First-principles data

Crystal; Symmetry; observed; Method; Remark; Result
Nd₂Te₃; Pnma; a = 12.186, b = 4.387, c = 11.869 Å (153 K, diffraction, on the paper's own axes); rVV10; -; "length of lattice vector a 12.472 Å; b 4.468 Å; unit-cell parameter c 12.144 Å"
Rb₃Ta₂AsS₁₁; Cc; -; DFT-LDA; -; "length of lattice vector a 14.158 Å; b 12.499 Å; unit-cell parameter c 9.316 Å; unit-cell angle β 99.39 degrees"
CaWO4; I41/a; a = 5.242, c = 11.372 Å (scheelite, 298 K, X-ray diffraction); MS2; -; "length of lattice vector a 5.244 Å; unit-cell parameter c 11.337 Å"
cubic LiI; -; a = 6.012 Å (300 K); r2SCAN+D3; -; length of lattice vector a 5.950 Å
RuO₂; Pa3̄; a = 4.859 Å (time-of-flight neutron powder diffraction); r2SCANh; -; length of lattice vector a 4.853 Å
Th3Si2; P4/mbm; a = 7.84, c = 4.152 Å (x-ray diffraction); HSE06 hybrid DFT; -; "length of lattice vector a 7.863 Å; unit-cell parameter c 4.145 Å"
Dy4GaSbS9; Aea2; a = 13.476, b = 13.81, c = 14.011 Å (293 K, diffraction, on the paper's own axes); revPBE+D3; -; "length of lattice vector a 13.342 Å; b 13.616 Å; unit-cell parameter c 13.742 Å"
2H-SnS2; P-3m1; a = 3.64, c = 5.87 Å (trigonal); RPBE; it relaxed far from the starting structure; "length of lattice vector a 3.739 Å; unit-cell parameter c 7.831 Å"
tetragonal TlInTe₂; -; a = 8.48, c = 7.189 Å (tetragonal TlSe-type (B37), powder, X-ray diffraction); r2SCAN+D3; -; "length of lattice vector a 8.561 Å; unit-cell parameter c 7.239 Å"
antifluorite K2Se; Fm-3m; a = 7.68 Å (fluorite, X-ray diffraction); HSE06 hybrid DFT; -; length of lattice vector a 7.697 Å
FeGa3; P42/mnm; a = 6.267, c = 6.56 Å (tetragonal, powder XRD); r2SCAN-L; -; "length of lattice vector a 6.223 Å; unit-cell parameter c 6.544 Å"
CsCl-type CsBr; Pm-3m; a = 4.29 Å (CsCl type); revPBE; -; length of lattice vector a 4.538 Å
CaPtO3; Cmcm; a = 3.126, b = 9.92, c = 7.351 Å (on the paper's own axes); DFT-LDA; -; "length of lattice vector a 3.110 Å; b 9.697 Å; unit-cell parameter c 7.241 Å"
GdAlO3 perovskite; Pnma; a = 5.29, b = 7.44, c = 5.25 Å (powder XRD, on the paper's own axes); BLYP; -; "length of lattice vector a 5.432 Å; b 7.571 Å; unit-cell parameter c 5.325 Å"
full-Heusler Pd₂HfGa; -; -; BEEF-vdW; -; length of lattice vector a 6.457 Å
BaMn₂Sb₂; I4/mmm; a = 4.397, c = 14.33 Å (tetragonal ThCr2Si2-type, single crystal, 300 K, single-crystal XRD); HSE06 hybrid DFT; -; "length of lattice vector a 4.469 Å; unit-cell parameter c 14.467 Å"